HSEsol predicts that NbSr₂O₄ [I4/mmm] has a calculated band gap of 0.0 eV.
r²SCAN predicts that AlCu₂Ni₂ [I4/mmm] (-2% equibiaxial strain in (001)) has a unit-cell edge length a of 2.740 Å, a c-axis length of 15.04 Å, a volumetric mass density of 7.982 g cm⁻³, a mean nearest-neighbour distance of 2.441 Å, a minimum distance from Al to its nearest neighbors of 2.432 Å and a longest Al–neighbour distance in the first coordination sphere of 2.432 Å.
When GaP0.4Sb0.6 (alloy, zinc blende, F-43m) is measured, the band gap is 1.04 eV (film, 300 K, spectroscopic ellipsometry). HISS gives ordered GaP₀.₄Sb₀.₆ [I-4m2] a calculated band gap of 1.1 eV.
r²SCAN predicts that BiTeF [P6₃mc] has a ΔH_f of -1.2 eV/atom.